Computed values

compound; space group; system; theory; remark; result; measured
gallium aluminum phosphide Ga2AlP3; I-4m2; substitutional magnesium impurity at the gallium site, 10% Mg; DFT-PBEsol; -; "lattice constant a 3.877 Å; c-axis lattice parameter 16.32 Å; average nearest-neighbor distance at the 4-coordinate dopant site 2.482 Å; relative variation of the volume per atom 1.153 %"; -
3R-WS2; -; freestanding sheet, 2 layers; HSE06@PBE; doubtful; E_vac − E_VBM 5.41 eV; WS2 (R3m): ionisation energy 5.74 eV (film, 1 layer)
Be6Te5S; Cm; -; DFT-PBEsol; -; average volume per atom 20.6 Å³ per atom; -
CuZnSTe(11-20); R3m; 7.6 Å film; MACE-MPA-0 (machine-learned potential); -; γ_surf 0.32 J/m²; -
SnGeSiN4; P21/m; -; DFT-r2SCAN; doubtful; hole effective mass (harmonic mean over directions) 1.742 m0; -
vanadium tungsten silicide VW2Si6; Immm; (001)-oriented surface, 14.3 Å film; DFT-PBEsol; -; density of states within about 0.2 eV of the Fermi energy 0.484 states/eV per atom; -
zinc-blende ZnO; -; substitutional mercury impurity at the zinc site, 1 in 16; DFT-PBE; -; substitution energy 2.79 eV; -
W4S7Se; P3m1; neutral sulfur antisite on the selenium site, 48-atom cell; HSE06@PBE; -; "calculated largest energy gap near the Fermi level 1.301 eV; calculated E_LUMO − E_HOMO 1.301 eV"; -